Calculated properties

When a 2D form of MoTe<sub>2</sub> is calculated with DFT-HSE06, the electron affinity (EA) is 3.46 eV.

When BaCl2 (space group Pnma) (-1.2% biaxial strain in the (001) plane) is calculated with DFT-PBEsol, the first-shell Ba bond distance (max.) is 3.481 Å and the ε<sub>⊥</sub> (normal to the (001) plane) is 1.013 %.

When WSe3 (space group P-421m) (+1.6% biaxial strain in the (001) plane) is calculated with DFT (LDA) (remark: doubtful: the gap is so narrow that the bands may be crossed or inverted), the calculated direct band gap is 0.345 eV.

We ran DFT-PBEsol on orthorhombic TiVO<sub>4</sub> (space group Pmn2<sub>1</sub>, #31) and found that its atomic volume is 16.1 A^3/atom.

When spinel ZnCr<sub>2</sub>S<sub>4</sub> is calculated with PBE0, the largest on-site spin moment is 2.838 Bohr magnetons.

We ran DFT-PBEsol on MgTiN2 (space group P63/mmc) and found that its atomic volume is 9.7 A^3/atom.

We ran DFT-PBE on monoclinic Pb2SeSO6 (space group Pm) (+2% biaxial strain parallel to (010), zero out-of-plane strain) and found that its calculated energy gap is 2.90 eV.

When bcc Fe (space group Im-3m, #229) is calculated with rev-vdW-DF2, the DOS within ~0.2 eV of E<sub>F</sub> is 0.980 states/eV per atom, the mean Fermi velocity ⟨v<sub>F</sub>⟩ is 4.050 10⁵ m/s, the spin polarization P close to the Fermi level is 44.58 %, the G<sub>VRH</sub> is 95.53 GPa, the Young's modulus (Voigt–Reuss–Hill average) is 249.3 GPa and the C11 is 309.7 GPa. When it is measured, the shear modulus is 80.26 GPa (298 K, 99.9% Fe), the Young's modulus is 210 GPa (α, 293 K) and the C11 is 226 GPa (α, 298 K).

When rhombohedral TaCr<sub>3</sub>Si<sub>4</sub> (space group R3, #146) (+3% uniaxial strain along [0001]) is calculated with revPBE, the calculated energy gap is 0.00 eV.

When trigonal GaAl<sub>2</sub>BN<sub>4</sub> (space group P3m1, #156) is calculated with SevenNet-0 (machine-learned potential) (remark: without LO-TO splitting), the highest optical phonon frequency at Γ is 1062 cm-1.

We ran WC on wurtzite BP (space group P63mc) and found that its shear sound speed (polycrystalline) is 7.396 km/s and its Debye temperature (elastic) is 1068 K. Experimentally, BP (zincblende, F-43m) has a Debye temperature of 1025 K.

When rhombohedral GeSi<sub>3</sub> (space group R3m, #160) is calculated with DFT-r2SCAN, the calculated direct band gap is 1.450 eV.

When tetragonal InBi (space group P4/mmm, #123) is calculated with TPSS, the atomic volume is 29.4 A^3/atom. In experiments on InBi (P4/nmm), the volume is 29.88 Å³/atom (diffraction).

When MoCo2B4 (space group Immm) (-3% uniaxial strain along [001]) is calculated with DFT-PBE, the cell parameter a is 3.046 Å, the unit-cell parameter b is 3.091 Å, the c-axis lattice parameter is 12.06 Å, the calculated density is 7.514 g/cm^3, the mean NN distance is 1.914 Å and the shortest B–X distance (X in the first shell) is 1.777 Å. As measured, MoCo2B4 (Immm) has a = 3.013, b = 3.072, c = 12.524 Å (single crystal, 293 K, single-crystal X-ray diffraction, on the paper's own axes).

We ran rev-vdW-DF2 on GeBi2Sb2I2 (space group R-3m) (-0.8% biaxial strain in the (0001) plane) and found that its electron effective mass m* is 0.09 m₀.

When tetragonal HfZr<sub>2</sub>VN<sub>4</sub> (space group P4mm, #99) is calculated with MACE-MPA-0 (machine-learned potential), the bulk elastic modulus is 249 GPa.

We ran DFT-PBE on NbTaC2 (space group P4/mmm) and found that its bulk elastic modulus is 314 GPa.

When trigonal CaSb<sub>2</sub>O<sub>6</sub> (space group P-31m, #162) (on the lattice of PbSb2O6) is calculated with DFT-PBEsol, the ε<sub>s</sub> is 12.3.

We ran GW (G0W0 from PBE) on orthorhombic BC<sub>2</sub>N (space group Pmm2, #25) (+1.5% uniaxial strain along [010]) and found that its calculated energy gap is 3.04 eV. Experiment gives unstrained BC2N (phase not stated) a band gap of 2.1 eV (indirect, high-resolution EELS).

When rhombohedral Pb<sub>3</sub>Zn<sub>2</sub>S<sub>3</sub>Se<sub>2</sub> (space group R3m, #160) is calculated with DFT-PBEsol, the calculated density is 5.843 g/cm^3, the mean NN distance is 2.543 Å, the cell parameter a is 4.046 Å, the c-axis lattice parameter is 60.52 Å and the average Pb-site bond length (4 nearest neighbors) is 2.856 Å.

We ran DFT-r2SCAN on monoclinic HfMn<sub>3</sub>Fe<sub>3</sub>SiGe<sub>5</sub> (space group P2, #3) and found that its magnetic moment is 0.98 μ_B/atom.

We ran HSEsol on a 2D form of SnMgO<sub>2</sub> (-1.5% uniaxial strain along a shortest lattice vector) and found that its calculated energy gap is 3.26 eV.

When tetragonal Ru2Si3 (space group P-4c2) (-3% uniaxial strain along [001]) is calculated with DFT-PBEsol, the calculated energy gap is 0.24 eV. Experiment gives unstrained Ru2Si3 (tetragonal (high-temperature), P-4c2) a band gap of 0.44 eV (high-temperature phase, from resistivity, resistivity vs temperature).

We ran PET-MAD-S 1.6 (machine-learned potential) on KBr (space group Pm-3m) and found that its atomic volume is 31.6 A^3/atom. Experiment gives KBr (Fm-3m) a volume of 35.69 Å³/atom (diffraction).

When hexagonal SbS (space group P6<sub>3</sub>/mmc, #194) is calculated with DFT-r2SCAN, the calculated density is 5.655 g/cm^3, the mean NN distance is 2.888 Å, the cell parameter a is 3.614 Å, the c-axis lattice parameter is 7.987 Å and the average Sb-site bond length (6 nearest neighbors) is 2.888 Å.

We ran revPBE+D3(BJ) on Al2TeSe (space group R3m) and found that its min. optical phonon freq. at Γ (imag. as negative) is 55.26 cm-1.

When tetragonal BaSe<sub>3</sub> (space group P-42<sub>1</sub>m, #113) (+1.5% biaxial strain in the (001) plane) is calculated with mBJ, the calculated direct band gap is 1.662 eV. Experimentally, unstrained BaSe3 (P-421m) has a smallest direct gap of 1.7 eV (powder, optical absorption edge).

When a sheet of WAsBr (+1% biaxial strain in its plane) is calculated with DFT-r2SCAN, the mean NN distance is 2.588 Å, the thickness d from the bottommost to the topmost atom is 3.498 Å, the shortest W–X distance (X in the first shell) is 2.570 Å and the first-shell W bond distance (max.) is 2.623 Å.

We ran PBE+D3(BJ) on hexagonal SbVAs2F2 (space group P-6m2) (-4.5% biaxial strain parallel to (0001)) and found that its cell parameter a is 2.864 Å, its c-axis lattice parameter is 12.94 Å, its calculated density is 6.512 g/cm^3, its mean NN distance is 2.503 Å, its shortest F–X distance (X in the first shell) is 2.411 Å and its first-shell F bond distance (max.) is 2.411 Å.

When trigonal VMoS<sub>2</sub>Se<sub>2</sub> (space group P3m1, #156) (+1.5% biaxial strain in the (0001) plane) is calculated with PBE+D3(BJ), the spin polarization P close to the Fermi level is -48.66 %, the largest on-site spin moment is 0.728 Bohr magnetons, the total energy per atom referenced to zero strain is 5.388 meV atom⁻¹ and the average of the two in-plane principal stresses (tension taken as positive) is 3.247 GPa.

When monoclinic Zr<sub>2</sub>SnPtS<sub>8</sub> (space group C2/m, #12) (+2.4% biaxial strain in the (100) plane) is calculated with GFN1-xTB (tight binding), the calculated direct band gap is 0.547 eV.

When hexagonal BaBPF<sub>10</sub> (space group P-62m, #189) (+1% biaxial strain in the (0001) plane) is calculated with DFT-PBE, the total energy per atom referenced to zero strain is 0.311 meV atom⁻¹ and the average of the two in-plane principal stresses (tension taken as positive) is 0.362 GPa.